Calculated properties

PbCaTi$_2$O$_6$ (lead calcium titanium oxide) (space group Pmm2)
functional: GGA-PBEsol
remark: doubtful
lattice constant c: 4.423 Å

Li6O2ClBr (space group P4/mmm), Mg substituting for Li (site 2 of 3), 1 in 18
functional: r²SCAN
lattice constant c: 7.810 Å
mean distance from the doped site to its 2 nearest neighbours: 1.965 Å
change in volume per atom: 4.804 %

H1 La1 O1 (space group P4/nmm), As$_{\mathrm{O}}$ center, 1 in 8
functional: GGA-PBE
lattice constant c: 5.812 Å
mean distance from the doped site to its 4 nearest neighbours: 2.799 Å
change in volume per atom: 8.019 %

Si3CGe2 (space group I-4m2), Sb substituting for Ge, 10% Sb
functional: DFT-LDA
remark: doubtful
lattice constant c: 15.60 Å

Hf1 O4 Si1 (space group I4$_1$/amd), As$_{\mathrm{O}}$ center, 1 in 24
functional: GGA-PBE
lattice constant c: 6.132 Å
mean distance from the doped site to its nearest neighbour: 2.140 Å
change in volume per atom: 4.999 %

ordered W$_{0.5}$Mo$_{0.5}$STe (space group P3m1), As$_{\mathrm{S}}$ center (next to 3 W), 25% As
functional: rVV10
remark: doubtful
lattice constant c: 13.23 Å

MgTiO3 (space group P4mm)
functional: GGA-PBEsol
remark: doubtful
lattice constant c: 4.498 Å

TlAl intermetallic (space group R$\bar{3}$m)
functional: GGA-PBEsol
remark: doubtful
lattice constant c: 15.09 Å

KCu$_3$O$_2$ (potassium copper oxide) (space group R$\bar{3}$m)
functional: GGA-PBEsol
remark: doubtful
lattice constant c: 9.017 Å
mean distance from K to its 2 nearest neighbours: 2.568 Å

ordered Sn$_{0.5}$Ge$_{0.25}$Si$_{0.25}$O$_2$ (space group C2)
functional: r²SCAN
lattice constant c: 7.572 Å
density: 4.034 g/cm³
mean distance to the nearest neighbour: 1.730 Å
β of the conventional cell: 90.37 °
mean distance from Sn to its 4 nearest neighbours: 1.944 Å

Ga3AlAs4 (space group P-4m2), Si substituting for Ga (site 1 of 2), under +1% of biaxial strain in the (001) plane, 1 in 12
functional: GGA-PBEsol
remark: doubtful
lattice constant c: 11.11 Å

In2SeS (space group P-6m2), Sb substituting for Se, 12.5% Sb
functional: PBE+D3(BJ)
remark: doubtful
lattice constant c: 16.65 Å
mean distance from the doped site to its 3 nearest neighbours: 2.826 Å

Mo1 Se1 Te3 Ti1 (space group P3m1)
functional: rev-vdW-DF2
remark: doubtful
lattice constant c: 13.50 Å

TiO$_2$ (titanium oxide) (space group I4/mmm), In$_{\mathrm{Ti}}$ center, 25% In
functional: DFT-LDA
lattice constant c: 3.805 Å
mean distance from the doped site to its 4 nearest neighbours: 2.010 Å
change in volume per atom: 7.560 %

Ba$_3$N (barium nitride) (space group P6$_3$/mcm), Hf$_{\mathrm{Ba}}$ center, 1 in 18
functional: GGA-PBE
lattice constant c: 6.913 Å
mean distance from the doped site to its 2 nearest neighbours: 1.976 Å
change in volume per atom: -4.293 %

Br2 K2 O1 Rb2 (space group Imm2), Ba$_{\mathrm{K}}$ center (6-fold site), 25% Ba
functional: GGA-PBE
remark: doubtful
lattice constant c: 17.68 Å
mean distance from the doped site to its nearest neighbour: 2.296 Å
change in volume per atom: 4.072 %

TiF$_4$ (titanium fluoride) (space group I4/mmm)
functional: PBE+D3(BJ)
remark: doubtful
lattice constant c: 8.283 Å

ordered ZnS$_{0.625}$Se$_{0.375}$ (space group P3m1), Cu$_{\mathrm{Zn}}$ center (site 8 of 8), 12.5% Cu
functional: r²SCAN
remark: doubtful
lattice constant c: 25.42 Å

alpha-quartz SiO2 (space group P3221), Sb substituting for Si, 1 in 9
functional: DFT-LDA
lattice constant c: 5.314 Å
mean distance from the doped site to its 4 nearest neighbours: 1.963 Å
change in volume per atom: 6.544 %

ordered Si$_{0.5}$Ge$_{2.5}$N$_4$ (space group Pm, monoclinic), Ce incorporated on the Ge sublattice (site 5 of 5), 1 in 10
functional: GGA-PBEsol
remark: doubtful
lattice constant c: 7.978 Å

TlAlF$_4$ (thallium aluminum fluoride) (space group I4/mcm)
functional: GGA-PBEsol
remark: doubtful
lattice constant c: 12.60 Å
observed: a = 5.142, c = 12.807 Å (diffraction)

Sc$_3$In$_2$GaN$_6$ (scandium indium gallium nitride) (space group P3m1)
functional: GGA-PBEsol
remark: doubtful
lattice constant c: 15.80 Å

Ba$_2$S$_3$ (barium sulfide) (space group I4$_1$md), Y$_{\mathrm{Ba}}$ center (5-fold site), 25% Y
functional: GGA-PBE
lattice constant c: 15.36 Å
mean distance from the doped site to its 5 nearest neighbours: 2.822 Å
change in volume per atom: -7.537 %

Si5C3Ge2 (space group I-4m2), In substituting for Si (site 3 of 3), 20% In
functional: r²SCAN
lattice constant c: 26.32 Å
mean distance from the doped site to its 2 nearest neighbours: 2.210 Å
change in volume per atom: 7.033 %